DFT results

With PBE0, we obtain for trigonal In6As5N (P31m, trigonal) a computed band gap of 0.63 eV.

Calculations on rhombohedral Hg3Zn2S4Te (R3m, rhombohedral) with HSE06 yield a computed band gap of 0.51 eV.

Calculations on Ga2SiS (I-42d) (+1% uniaxial strain along [100]) with DD-RSH-CAM (remark: doubtful: the step to a band edge, which was taken from another method's bands, may not hold here) yield a computed band gap of 2.07 eV.

Calculations on orthorhombic Nb2Pd (Fmmm, orthorhombic) (-0.5% biaxial strain in the (100) plane) with r²SCAN+rVV10 yield a computed band gap of 0.00 eV.

As measured, unstrained HgS (red HgS, P3121) has a band gap of 2.1 eV. Calculations on cinnabar (HgS) (P3221) (-0.75% uniaxial strain along [0001]) with r²SCAN+rVV10 yield a computed band gap of 1.61 eV.

With HSE06, we obtain for orthorhombic In3AlAs2P2 (Cmm2, orthorhombic) a computed band gap of 1.41 eV.

When GeTe2 (phase not stated) is measured, the optical gap is 0.81 eV (film, annealed at 160 °C, partly crystallised, Tauc plot). Calculations on monoclinic GeTe2 (P2_1/c, monoclinic) (at 3 GPa) with rVV10 yield a computed band gap of 0.00 eV.

With rSCAN, we obtain for hexagonal AlB2 (P6/mmm, hexagonal) (+0.5% uniaxial strain along [0001]) a computed band gap of 0.00 eV.

With PBEsol, we obtain for MnCd3Se4 (P-42m) a computed band gap of 0.59 eV.

In experiments on YVO4 (I41/amd), the optical gap is 4.0 eV (approximate absorption edge). Calculations on tetragonal YVO4 (I4_1/amd, tetragonal) with HSE06 yield a computed band gap of 4.45 eV.

Calculations on trigonal Tl3In5S4 (P3m1, trigonal) with r2SCAN yield a computed band gap of 0.00 eV.

Calculations on monoclinic HgI3 (C2, monoclinic) with EV93 yield a computed band gap of 1.95 eV.

With HSE06, we obtain for orthorhombic ordered Sn1.5Si1.5Pb (Amm2, orthorhombic) (at 2 GPa) a computed band gap of 0.00 eV.

With HSE06, we obtain for hexagonal ScCu2In3 (P6/mmm, hexagonal) a computed band gap of 0.00 eV.

With r2SCAN, we obtain for rhombohedral ordered Mg0.5Hg0.5O (R-3m, rhombohedral) (-1% uniaxial strain along [1-100]) a computed band gap of 2.24 eV.

Calculations on Ga2AlBAs4 (I-42m) with DD-r²SCANH yield a computed band gap of 1.76 eV.

With HISS, we obtain for trigonal Ge6SiC (P3m1, trigonal) (-1.5% biaxial strain in the (0001) plane) a computed band gap of 0.00 eV.

Calculations on IrPt2Al2 (P-3m1) (at 20 GPa) with sX-LDA yield a computed band gap of 0.00 eV.

Calculations on rhombohedral Mg2Zn3SSe4 (R3m, rhombohedral) (+0.8% biaxial strain in the (10-10) plane) with r2SCAN yield a computed band gap of 2.08 eV.

In the lab, Lu2Si2O7 (C2/m) shows an optical gap of 7.15 eV (10 K, exciton peak in synchrotron VUV luminescence excitation). Calculations on β-Lu2Si2O7 with revPBE0 yield a computed band gap of 7.40 eV.

Calculations on Mg2CdHgZnS5 (Cm) with HISS+SOC yield a computed band gap of 3.05 eV.

When unstrained Ti (P63/mmc) is measured, the band gap is 0 eV (a metal, no gap). With HSE06, we obtain for omega-phase Ti (-2.4% uniaxial strain along [1-100]) a computed band gap of 0.00 eV.

With LDA, we obtain for tetragonal BaCaZn (I4mm, tetragonal) a computed band gap of 0.00 eV.

Calculations on Cu2AsTe (P-6m2) (on the lattice of Pd2AsTe) with PBEsol yield a computed band gap of 0.00 eV.